* InN6Sc2Y3(100) surface (#12), 15.0 Å film: TM calculated band gap 0.33 eV
* NPdTi2(11-20) surface (#166), 4.4 Å film: HISS calculated band gap 0.00 eV
* LaRuNAs (P4/nmm), (100) surface, 6.1 Å film: MVS calculated band gap 0.00 eV
* wurtzite CdTe(10-10) surface, 4.0 Å film: PBE0@PBE calculated band gap 3.16 eV [expt.: CdTe (P63mc): band gap = 1.47 eV (film, UV-Vis absorption)]
* GaLuO3 (#167): LDA calculated band gap 3.84 eV
* AgBi2CuIn2(110) surface (#22), 4.8 Å film: HSEsol calculated band gap 0.00 eV
* Al4Ir3(0001) surface (#166), 13.5 Å film: GGA-PBEsol calculated band gap 0.00 eV
* LiLuS2 (I41/amd), (001) surface, 8.1 Å film: GGA-PBEsol calculated band gap 1.66 eV
* RbSb (#14): HSE calculated band gap 1.17 eV [expt.: RbSb (P212121): band gap = 0.88 eV]
* AsBaPd, thin film exposing the (11-20) face, about 9 Å thick, with Ni for the outermost Pd: HSE calculated band gap 0.00 eV
* AuIn2Ni2 (#127): AM05 calculated band gap 0.00 eV
* NiO8Re2 (#164): rMS-RPBEl calculated band gap 2.62 eV
* Pd6PtV (#123): PBEsol+DMFT calculated band gap 0.00 eV
* Ag2KPSe4(100) surface (#121), 6.8 Å film: HISS calculated band gap 2.64 eV
* ordered Cd0.8Hg0.2S0.4Se0.6 (#8): AK13 calculated band gap 1.70 eV
* LiSSb (#11): TASK calculated band gap 0.00 eV
* Ta5Ga3, (100) film, about 10 Å thick, with In for the outermost Ga: HSE calculated band gap 0.00 eV
* Al2Ba3Sn2 (#71): GGA-PBEsol calculated band gap 0.00 eV
* Al3PtTi2 (#65): HSE calculated band gap 0.00 eV
* Ir2La2P3Pt2 (#119): HSE calculated band gap 0.00 eV
* Bi4STeSe4 (Cm): PBEsol+D3(BJ) calculated band gap 0.40 eV
* IrLi2Na2O4(001) surface (#12), 6.0 Å film: HSE (remark: doubtful: a missing or small moment may come from starting with too little spin, or none) calculated band gap 0.00 eV
* Ti4AuC2Sb (P-6m2), (11-20) surface, 6.2 Å film: HSE calculated band gap 0.00 eV
* CrRh8(110) surface (#139), 11.3 Å film: r²SCAN calculated band gap 0.00 eV
* InLaPdPt(11-20) surface (#160), 6.9 Å film: HSE12s+SOC calculated band gap 0.00 eV
* B2HfNi2(100) surface (#139), 10.2 Å film: HSEsol calculated band gap 0.00 eV
* PtS3SeSn (#8), freestanding sheet, 2 layers: HSE06+D3(BJ) calculated band gap 2.11 eV
* ordered Cd0.8Zn0.2S, thin film exposing the (010) face, about 10 Å thick ({110} on the underlying cubic axes), with Te for the outermost S: LDA calculated band gap 0.71 eV
* Al2BaPt2(100) surface (#129), 6.6 Å film: MS1 calculated band gap 0.00 eV
* AsPtSr, thin film exposing the (11-20) face, about 11 Å thick (on the ordered crystal's own axes): HSE calculated band gap 0.00 eV
* AlO4V(001) surface (#12), 6.0 Å film: HSE calculated band gap 3.94 eV
* La2Se3 (#11): HSE calculated band gap 1.43 eV [expt.: La2Se3 (I-43d): band gap = 2.3 eV]